Simulation summary

- ordered V$_3$Ge$_{0.5}$Si$_{0.5}$ (Pm$\bar{3}$, no. 200), -1.2% uniaxial deformation along [001]: SevenNet-l3i5 (machine-learned potential) average volume per atom 13.3 Å³/atom
- ScY$_2$AlN$_4$ (P$\bar{4}$2m, no. 111): DFT-PBE average volume per atom 15.3 Å³/atom
- ordered HgS$_{0.5}$Te$_{0.5}$ (P3m1, no. 156), +1% uniaxial deformation along [0001]: DFT-PBEsol (remark: without LO-TO splitting) maximum zone-center phonon frequency (no LO-TO splitting) 237 cm-1
- Fe$_2$CoNi (Pmmm, no. 47), (001) in-plane biaxial strain of -2%: PET-OMat-S (machine-learned potential) average volume per atom 10.1 Å³/atom
- HgCd$_2$S$_2$Se (P3m1, no. 156), (0001) in-plane biaxial strain of -0.8%: DFT-HSE06 theoretical band gap 1.17 eV
- NiAs-type MoN: DFT-r2SCAN density of electronic states g(E) within roughly 0.2 eV on either side of the Fermi level 0.459 states/eV per atom, mean carrier speed at the Fermi energy 7.217 10⁵ m/s
- TlAlSSe (R3m), +2.25% biaxial strain in the (0001) plane: PBE0 (remark: doubtful: the step to a band edge, which was taken from another method's bands, may not hold here) theoretical minimum direct band gap 2.550 eV
- TaAl2 (P6222), at 8 GPa: DFT-PBEsol density of electronic states g(E) within roughly 0.2 eV on either side of the Fermi level 0.674 states/eV per atom
- ordered GaAs$_{0.75}$P$_{0.25}$ (Cm, no. 8), -3% (001) biaxial strain, out-of-plane dimension fixed: r²SCAN+D3(BJ) electron effective mass m* 0.16 mₑ; vs observed: GaAs0.75P0.25 (alloy, F-43m): electron mass 0.15 m_e (5.7e+18 carriers per cm³, 300 K, n-type, reflectivity and Faraday rotation)
- Hf$_3$V$_2$N$_5$ (Immm, no. 71): DFT-r2SCAN (remark: doubtful: it includes the strain energy of another functional's geometry) formation energy per atom -1.69 eV per atom
- half-Heusler TiPtSn: DFT (LDA) (remark: without LO-TO splitting) maximum zone-center phonon frequency (no LO-TO splitting) 222 cm-1
- CsF (P63/mmc): DFT (LDA) K$_0$ 26 GPa; vs observed: CsF (rock-salt, Fm-3m): bulk modulus 23.5 GPa
- ordered NiGe$_{0.125}$Si$_{0.875}$ (Pm, no. 6): SevenNet-0 (machine-learned potential) Voigt–Reuss–Hill shear modulus 37.04 GPa, Young's modulus (Voigt–Reuss–Hill average) 103.2 GPa, ν$_{VRH}$ 0.393, speed of sound (longitudinal, polycrystalline) 5.830 km/s, S-wave velocity of the polycrystalline material 2.444 km/s, θ$_D$ from the mean sound velocity 355.9 K
- ordered PbS$_{0.5}$Se$_{0.5}$ (R$\bar{3}$m, no. 166): PET-OMat-S (machine-learned potential) lowest zone-center optical phonon frequency (negative if imaginary) 31.27 cm-1
- ordered Zn$_{0.5}$Cd$_{0.5}$Cl$_2$, 2D sheet: DFT-PBE IP 7.78 eV
- ZrMoTe$_4$ (P2/m, no. 10): DFT-HSE06 theoretical band gap 0.00 eV
- CuGaO$_2$ (R3m, no. 160), under 1.5 GPa pressure: PBE+D3 density of electronic states g(E) within roughly 0.2 eV on either side of the Fermi level 0.388 states/eV per atom, mean carrier speed at the Fermi energy 1.691 10⁵ m/s
- ordered In$_{0.5}$Al$_{0.5}$P (P$\bar{4}$m2, no. 115), +0.5% uniaxial deformation along [001]: DFT-PBEsol (remark: without LO-TO splitting) maximum zone-center phonon frequency (no LO-TO splitting) 411 cm-1
- GeS2, sheet: DFT-PBEsol electron affinity (EA) 4.15 eV
- HfZrVRe$_3$ (P6$_3$mc, no. 186), (0001) in-plane biaxial strain of +1.5%: DFT (LDA) density of electronic states g(E) within roughly 0.4 eV on either side of the Fermi level 0.810 states/eV per atom
- W2Hf2S7Se (Pm): LAK density of electronic states g(E) within roughly 0.4 eV on either side of the Fermi level 0.458 states/eV per atom
- AsSbSeTe2, sheet: DFT-PBE electron affinity (EA) 4.31 eV
- ordered Sn$_{0.5}$Ge$_{0.5}$C$_7$ (P$\bar{4}$m2, no. 115), (001) in-plane biaxial strain of -0.5%: MACE-MPA-0 (machine-learned potential) strain energy 0.494 meV per atom, direction-averaged in-plane stress σ$_{ip}$ (positive for tension) -2.165 GPa
- Al$_5$GaN$_6$ (P31m, no. 157): PET-OMat-S (machine-learned potential) lowest zone-center optical phonon frequency (negative if imaginary) 202.8 cm-1
- Ca$_6$Bi$_3$Br$_2$Cl (P31m, no. 157): PET-OMAD-S (machine-learned potential) K$_0$ 26 GPa
- ZrTi$_6$N$_7$ (R$\bar{3}$m, no. 166): DFT-PBE lattice parameter a 3.040 Å, lattice parameter c 52.16 Å, density 5.684 g/cm³, average nearest-neighbour interatomic distance 2.139 Å, shortest bond length from Zr to its first coordination sphere 2.255 Å, first-shell Zr bond distance (max.) 2.255 Å
- NbWS4 (P-6m2): rVV10 formation energy per atom -1.02 eV per atom
- chalcopyrite CuGaSe$_2$, under 6 GPa pressure: SevenNet-0 (machine-learned potential) average volume per atom 20.8 Å³/atom; vs observed: CuGaSe2 (I-42d) at ambient pressure: volume 21.76 Å³/atom (293 K, diffraction)
- InPS$_4$ (I$\bar{4}$, no. 82), +1% uniaxial deformation along [100]: MACE-MPA-0 (machine-learned potential) average volume per atom 25.6 Å³/atom; vs observed: unstrained InPS4 (I-4): volume 23.87 Å³/atom (diffraction)
- LiTiTe$_2$ (P$\bar{3}$m1, no. 164): revTPSS average volume per atom 22.9 Å³/atom
- GeSi3 (Fmm2): GFN1-xTB (tight binding) (remark: doubtful: the gap is so narrow that the bands may be crossed or inverted) theoretical band gap 0.03 eV
- GaB5N4P2 (Cm), at 0.5 GPa: DFT (LDA) average volume per atom 12.0 Å³/atom